First-principles data

Experimentally, unstrained InGaO3 (P63/mmc) has a = 3.31, c = 12.039 Å (diffraction). According to r²SCAN, hexagonal InGaO3 (P63/mmc) (+0.8% biaxial strain in the (11-20) plane) has a lattice constant a of 3.342 angstrom, a c-axis length of 12.17 angstrom, a density ρ of 6.614 g/cc, a ⟨d$_{NN}$⟩ of 1.996 angstrom, a minimum first-shell distance around In of 2.193 angstrom and a maximum first-shell bond length around indium of 2.209 angstrom.

In the lab, KrF2 (I4/mmm) at ambient pressure shows a = 4.179, c = 6.489 Å (single crystal, 148 K, single-crystal X-ray diffraction). In the lab, KrF2 (solid) at ambient pressure shows a density of 3.3 g/cm³. According to HSE06+D3, α-KrF2 (I4/mmm) (at 2 GPa) has a lattice constant a of 4.017 angstrom, a c-axis length of 6.444 angstrom, a density ρ of 3.890 g/cc, a ⟨d$_{NN}$⟩ of 1.875 angstrom, a minimum first-shell distance around Kr of 1.875 angstrom and a maximum first-shell bond length around krypton of 1.875 angstrom.

According to r²SCAN, tetragonal Au$_4$Hf (I4/m) has a lattice constant a of 6.654 angstrom, a c-axis length of 4.025 angstrom, a density ρ of 18.01 g/cc, a ⟨d$_{NN}$⟩ of 2.855 angstrom, a minimum first-shell distance around Hf of 2.897 angstrom and a maximum first-shell bond length around hafnium of 2.957 angstrom.

At the r²SCAN level, tetragonal Rh$_4$TiAl$_3$ (P4/mmm) shows a lattice constant a of 4.248 angstrom, a c-axis length of 6.034 angstrom, a density ρ of 8.241 g/cc and a ⟨d$_{NN}$⟩ of 2.600 angstrom.

According to r²SCAN, BaCaBi₂O₄I₂ (Amm2, no. 38) (+2% (001) biaxial strain) has a lattice constant a of 5.888 angstrom, a b-axis length of 6.004 angstrom, a c-axis length of 13.65 angstrom, a density ρ of 6.287 g/cc, a ⟨d$_{NN}$⟩ of 2.562 angstrom and a minimum first-shell distance around Bi of 2.220 angstrom.

According to r²SCAN, Ti3MoGe2 (P2/m) has a lattice constant a of 4.218 angstrom, a b-axis length of 3.498 angstrom, a c-axis length of 6.639 angstrom, a density ρ of 6.878 g/cc, a ⟨d$_{NN}$⟩ of 2.680 angstrom and an average distance d$_{avg}$ from Mo to the 12 nearest atoms of 2.802 angstrom.

In the lab, MnPt (P4/mmm) shows a = 2.83, c = 3.665 Å (L1_0, primitive tetragonal cell). At the r²SCAN level, tetragonal MnPt (P4/mmm) (remark: doubtful: the run may have ended in a false, metastable or unconverged electronic or spin state) shows a lattice constant a of 2.841 angstrom and a c-axis length of 3.660 angstrom.

At the r²SCAN level, hexagonal Al$_3$Cu$_2$Sc (P6/mmm) shows a lattice constant a of 5.201 angstrom, a c-axis length of 3.988 angstrom, a density ρ of 4.496 g/cc and a ⟨d$_{NN}$⟩ of 2.581 angstrom.